Simulation summary

BaGe in P212121 | DFT-PBE | net magnetic moment 0.0 μB/atom
PtBaO3 in P63/mmc | DFT-r2SCAN | volume 14 Å³/atom
CrF2 in P-1 | DFT-r2SCAN | density 3.78 g/cm³ | energy above competing phases 56 meV/atom | cohesive energy 4.45 eV/atom; vs measured: CrF2 (P21/c): cohesive energy 4.75 eV per atom (heats of formation); CrF2 (monoclinic, P21/c): density 3.79 g/cm³
CuCs2F6 in I4/mmm | DFT-HSE06 | calculated band gap 2.1 eV
full-Heusler FeCo2Si | DFT-r2SCAN | net magnetic moment 1.5 μB/atom; vs measured: saturation moment per atom 1.492 μB (L2_1 Heusler, 5 K, SQUID magnetometry)
Co3NiCaO8 in R-3m | r²SCAN+U | volume 12 Å³/atom
MnSr3N3 in P63/m | DFT-r2SCAN | formation energy -0.9 eV/atom
MoW3TiC5 in R3m | DFT-r2SCAN | net magnetic moment 0.0 μB/atom